Simulation summary

At the r2SCAN+D4 level, Tl3GaO4Cl4 (space group Fmm2) shows a static dielectric constant of 11.8. According to GGA-PBEsol, trigonal Ge3Si2C (space group P3m1) has an elastic Debye temperature of 455.8 K. According to ωB97X, tetragonal ordered CaSe0.75Te0.25 (space group I4/mmm) has a computed band gap of 7.14 eV. According to r²SCAN, monoclinic ordered Sn0.125Si0.875 (space group Cm) ((001)-plane biaxial strain: +1.6%) has a volume of 22.2 Å³/atom. According to optB86b-vdW, B31 nickel monosilicide ((001)-plane biaxial strain: +1.5%) has a volume of 12.3 Å³/atom. In the lab, unstrained NiSi (Pnma) shows a volume of 12.15 Å³/atom (diffraction). At the GGA-PBEsol level, tetragonal Li4IClBr2 (space group I-4) shows a lattice constant a of 5.874 Å, a lattice constant c of 11.58 Å, a density of 2.909 g/cm³ and a mean distance to the nearest neighbour of 2.459 Å. At the PET-MAD-S 1.6 (machine-learned potential) level, monoclinic CdPb2SnTe4 (space group P2/m) shows a bulk modulus of 41 GPa. According to PBEsol+D3, Zn4CdS2Te3 (space group Cm) has a formation energy of -0.43 eV/atom.